PrFe(CN)₆·4H₂O [Cmcm, No. 63] | r²SCAN+rVV10 | average volume per atom: 12.5 Å³/atom [lab value: volume 12.84 Å³/atom (173 K, diffraction)]
Cu5V2O10 [P21/c] | r2SCAN meta-GGA | E_VBM − E_VBM(opposite spin): 0.20 eV | energy separation between the spin-up and spin-down conduction band minima: 0.28 eV
La₂NiIr₃As₄ [P4̄m2, No. 115] | r2SCAN meta-GGA | electronic density of states at the Fermi level N(E_F): 0.49 per eV per atom
ordered Rb₀.₅K₀.₅MgBi [P4mm, No. 99] | r²SCAN+rVV10 | electron effective mass m*: 0.11 m_0
Ca₂PdZn₇ [P4̄m2, No. 115] | r2SCAN meta-GGA | Re(ε) at 633 nm: -19 | absorptive part ε_2 of the complex permittivity for 633 nm light: 8.9
SrBiO(BO₃) [C2/m, No. 12] | HSE06 hybrid DFT | calculated minimum direct band gap: 4.44 eV | calculated band gap with SOC: 3.87 eV | calculated minimum vertical band gap in the presence of SOC: 4.30 eV
Cs3In2Cl9 [R-3c] | r²SCAN+rVV10 | E(VB) − E(VB−1): 0.00 eV
Cs4Ca3PuCl12 [Im-3m] | r²SCAN+U | zz component of the Cs electric-field-gradient tensor in its principal axis system: 1.45 ×10²¹ V/m² | EFG asymmetry (Cs): 0.00 | absolute value of the nuclear quadrupole coupling constant of cesium: 0.120 MHz | max. NQR freq. (Cs): 0.026 MHz | zz component of the Ca electric-field-gradient tensor in its principal axis system: -0.91 ×10²¹ V/m² | EFG asymmetry (Ca): 0.02